Q: What does PBE0 give for Ba<sub>8</sub>Sr<sub>7</sub>Y<sub>9</sub>Al<sub>8</sub>O<sub>39</sub>N (space group #6)?
A: The formation enthalpy is -3.1 eV/atom.

Task: estimate the DD-r2SCANH with spin-orbit coupling result for Sr<sub>3</sub>Ge<sub>2</sub>Sb<sub>4</sub> (space group #14).
Answer: computed electronic band gap 1.0 eV

Q: What does r²SCAN give for the neutral magnesium vacancy in Mg<sub>3</sub>FePt<sub>12</sub> (space group #123) (Mg-rich conditions)?
A: The E<sub>f</sub> is 3.2 eV.

Q: What does HSE06 give for GaNb<sub>4</sub>S<sub>8</sub> (space group #160)?
A: The computed electronic band gap is 0.6 eV.
Experimentally, GaNb4S8 (cubic lacunar spinel, F-43m) has a band gap of 0.13 eV (single crystal, 300 K, infrared reflectivity).

Task: estimate the r²SCAN result for orthorhombic scandium tungstate.
Answer: V/N 18 Å³ per atom
Experiment gives it a volume of 18.17 Å³/atom (250 K, diffraction).

Q: What does HSE06 give for Tl<sub>3</sub>NbS<sub>4</sub> (space group #217)?
A: The computed electronic band gap is 3.1 eV.
When it is measured, the band gap is 2.58 eV.

Q: What does r2SCAN+rVV10 give for Na<sub>3</sub>AlTe<sub>3</sub> (space group #12)?
A: The formation enthalpy is -0.9 eV/atom.

Task: estimate the an optimally tuned hybrid (PBE-based, with a spin-orbit correction) result for beta-cadmium orthotellurate.
Answer: computed smallest vertical gap minus fundamental gap at the optimally tuned hybrid level 0.03 eV

Task: estimate the HSE06, as a correction to r2SCAN result for Ca<sub>2</sub>ErTaO<sub>6</sub> (11-20) (space group #146) (remark: 4f levels left out).
Answer: E<sub>vac</sub> − E<sub>C</sub> (HSE06) 1.06 eV and ionisation energy calculated with HSE06 7.14 eV

Task: estimate the r²SCAN result for CsAlS<sub>2</sub> (130) (space group #15).
Answer: specific surface energy 0.2 J m-2

Task: estimate the r2SCAN+rVV10 result for RhTi3Te5 (space group P63mc).
Answer: density ρ 6.92 g/cm^3, ΔE vs. competing phases 135 meV atom⁻¹, cohesion energy 4.37 eV/atom and density of states at the Fermi energy 0.35 per eV per atom

Task: estimate the rev-vdW-DF2 result for Cu<sub>2</sub>TeI (space group #160).
Answer: formation enthalpy -0.1 eV/atom

Q: What does r²SCAN give for Y<sub>2</sub>MnIr<sub>2</sub> (space group #71)?
A: The maximum local magnetic moment is 3.87 μ_B, the saturation magnetization is 0.00 T, the magnitude of the spin polarization at the Fermi level is 0.00 % and the E(lowest non-FM order) − E(FM) is -79 meV per magnetic atom.

Task: estimate the r²SCAN result for Ag<sub>3</sub>HgAl<sub>2</sub> (20-21) (space group #187).
Answer: specific surface energy 0.7 J m-2

Q: What does r²SCAN give for interstitial C in Ni4GeSi (space group Pnma)?
A: The interstitial carbon binding energy is -2.82 eV, the ΔV<sub>rel</sub>(C_i) is 1.4 Å3 and the change in total cell magnetisation on addition of one carbon atom is 0.00 μ_B.

Q: What does the study of doping limits (r2SCAN+rVV10, against HSE06's band edges) give for BaEr<sub>2</sub>Se<sub>4</sub> (space group #62)?
A: The p-type pinning energy relative to the VBM is -0.64 eV and the n-type pinning energy below the CBM is -1.02 eV.

Q: What does r²SCAN give for Zr<sub>5</sub>AgIn<sub>2</sub> (space group #65)?
A: The net magnetization is 0.0 Bohr magnetons per atom.

Task: estimate the HSE06 result for CaSb<sub>2</sub>Te<sub>4</sub> (space group #166).
Answer: computed electronic band gap 0.9 eV

Q: What does r²SCAN give for Bi<sub>3</sub>Ge<sub>3</sub>O<sub>11</sub> (space group #201)?
A: The V/N is 11 Å³ per atom.

Task: estimate the r²SCAN result for Li8Ti12B32Cl (space group R-3m).
Answer: bulk modulus K 101 GPa

Task: estimate the r²SCAN result for Li3Mn2SiTe6 (space group C2).
Answer: formation enthalpy -0.6 eV/atom

Q: What does r²SCAN give for MgAlSi<sub>2</sub>Te<sub>6</sub> (space group #149)?
A: The V/N is 31 Å³ per atom.

Task: estimate the r2SCAN+rVV10 result for ordered AgAlTe<sub>1.5</sub>Se<sub>0.5</sub> (space group #5).
Answer: G 17 GPa and modulus of elasticity 46 GPa

Task: estimate the HSE06 result for NaLiAl<sub>3</sub>SbTe<sub>4</sub> (space group #1).
Answer: HSE06 integrated intensity of the strongest infrared band 477 km/mol per formula unit, volume-normalized sum of all IR mode intensities calculated with HSE06 9.62 km/mol per Å³, HSE06-calculated ratio of the strongest infrared line's strength to the summed strength of all lines 16 % and highest zone-centre vibrational wavenumber from HSE06, excluding the LO shift 338 cm-1

Task: estimate the r²SCAN result for K3SrCaY3Mn4O16 (space group P21).
Answer: computed electronic band gap 1.1 eV

Q: What does r2SCAN+rVV10 give for Ge<sub>2</sub>NbOF<sub>7</sub> (10-1) (space group #7) (remark: perhaps lowered by a distortion)?
A: The specific surface energy is 0.3 J m-2.

Task: estimate the r²SCAN result for RuNb8O9 (space group Pmmm).
Answer: V/N 12 Å³ per atom

Task: estimate the HSE06 with spin-orbit coupling where it matters, at 300 K result for La<sub>3</sub>Cu<sub>3</sub>Sb<sub>4</sub> (space group #220) (carriers: holes).
Answer: valence-band DOS effective mass m<sub>d</sub>* from HSE06 1.49 m_e

Task: estimate the r2SCAN+rVV10 result for Al3AsP2 (space group P31m).
Answer: net magnetization 0.0 Bohr magnetons per atom

Task: estimate the r²SCAN result for orthorhombic scandium gold nitride Sc2AuN (space group Cmcm, No. 63) (NSP calculation).
Answer: V/N 16 Å³ per atom

Q: What does r²SCAN give for Hf<sub>2</sub>GeAs<sub>3</sub> (space group #115)?
A: The V/N is 19 Å³ per atom.

Q: What does r²SCAN give for La<sub>6</sub>Ce<sub>3</sub>N<sub>10</sub> (space group #8)?
A: The density ρ is 6.95 g/cm^3, the ΔE vs. competing phases is -6 meV atom⁻¹ and the cohesion energy is 5.94 eV/atom.